HSE06 run on WSSe (#164), freestanding sheet, 4 layers finished: calculated VBM–CBM gap = 1.36 eV [lab value: WSSe (P3m1): optical gap = 1.84 eV (film, 1 layer, photoluminescence band centre)]